Ti2Zr (No. 191), substitutional yttrium impurity at the zirconium site, Y doping level: 8.33% | DFT (PBE) | density of states within about 0.4 eV of the Fermi level 1.114 states/eV per atom
Cu2Al3 (R-3m), (10-11) surface, 4.9 Å film | DFT (r2SCAN) (remark: doubtful: it includes the strain energy of another functional's geometry) | surface energy 1.2 J/m2
Ge3Si5 (No. 8) | DFT (PBE) | lattice constant a 13.07 Å | lattice constant b 3.946 Å | lattice constant c 6.829 Å | β of the conventional cell 100.0 °
Pd2CoIrAs2 (No. 31) | RPBE | density of states within about 0.4 eV of the Fermi level 0.439 states/eV per atom
chalcopyrite zinc tin diphosphide, (1 1 0) slab, 7.9 Å thick film | PBE+D3(BJ) (remark: doubtful: it includes the strain energy of another functional's geometry) | surface energy 1.0 J/m2
Mo2Ta2C3 (No. 8) | DFT (PBEsol) | lattice constant a 5.332 Å | lattice constant b 3.084 Å | lattice constant c 10.03 Å | density 12.07 g/cm³ | mean distance to the nearest neighbour 2.135 Å | mean distance from Mo to its 3 nearest neighbours 2.116 Å
CrSr3N3 (No. 176), (0001) slab, 5.3 Å thick film | DFT (PBEsol) (remark: doubtful) | electron affinity 1.8 eV
B6N3As2P (No. 157), (10-10) slab, 13.4 Å thick film | DFT (PBE) | calculated smallest direct gap 0.548 eV
iridium sesquiselenide (No. 60), (0 1 0) slab, 12.6 Å thick film | LAK | electron affinity 5.0 eV
TaTlS3 (No. 62), (0 1 0) slab, 3.5 Å thick film | HSE06@PBE | electron affinity 4.5 eV
Co3Fe (No. 187), (11-20) slab, 3.7 Å thick film | DFT (PBEsol) | mean distance to the nearest neighbour 2.340 Å | distance between the film's outermost nuclei 2.435 Å | shortest distance between two atoms 2.294 Å
PdSeS (No. 19), neutral selenium-on-sulfur antisite defect, 24-site supercell, all Δμ = 0 relative to the elemental phases | optB88-vdW (remark: doubtful: it includes the strain energy of another functional's geometry) | formation energy 0.3 eV
SnPbBr4 (No. 12) | PBE0@PBE | calculated band gap 3.6 eV
NiPdGe2 (No. 31), (1 0 0) slab, 3.6 Å thick film | DFT (r2SCAN) | density of states within about 0.4 eV of the Fermi level 0.543 states/eV per atom
Sn2SiGeO8 (No. 71) | DFT (PBE) | hole mass (harmonic mean over directions) 1.421 m_e | shear modulus (Hill average) 108.0 GPa | Young's modulus (Hill average) 275.3 GPa | highest zone-centre vibration of the computed cell 773.1 cm⁻¹ | energy of mixing from SnGeO4 and SnSiO4 in the Cmmm structure 3.160 meV/atom
2H-lanthanum(II) bromide, isolated sheet, number of layers: 3 | PBE+D3(BJ) | mean distance to the nearest neighbour 3.035 Å | height between the outermost atoms 17.62 Å | mean spacing of the layers 6.885 Å
wurtzite-derived magnesium germanium nitride, (0 1 0) slab, 13.3 Å thick film | DFT (PBE) (remark: doubtful: it includes the strain energy of another functional's geometry) | surface energy 1.7 J/m2
WMoIn2As2 (C2/m), (100) surface, 9.3 Å film | DFT (PBEsol) | density of states within about 0.2 eV of the Fermi level 0.743 states/eV per atom
AlGaO3 (No. 148), (11-20) slab, 9.9 Å thick film | HSE06@PBE | calculated band gap 3.9 eV; vs lab value: AlGaO3 (alloy, R-3c): band gap 6.45 eV (film, XPS energy-loss onset)
Sn2MgBr6 (No. 162), (10-10) slab, 12.3 Å thick film | DFT (PBEsol) | ionization energy 6.0 eV
Mg4AsCl5 (No. 189) | DFT (LDA) | volume 24 Å³/atom
Li2GeO3 (Cmc21), (100) surface, 9.6 Å film | HSE06@PBE | calculated smallest direct gap 5.608 eV; vs lab value: bulk Li2GeO3 (Cmc21): optical gap 6.0 eV
Na2ClBr (No. 166), neutral sodium monovacancy, 28-site supercell, all Δμ = 0 relative to the elemental phases | PET-OMat-S+D3(BJ) (machine-learned potential) | formation energy 4.1 eV
SnHf3Ge2Si2O16 (No. 5) | DFT (PBEsol) (remark: doubtful) | hole mass (harmonic mean over directions) 1.465 m_e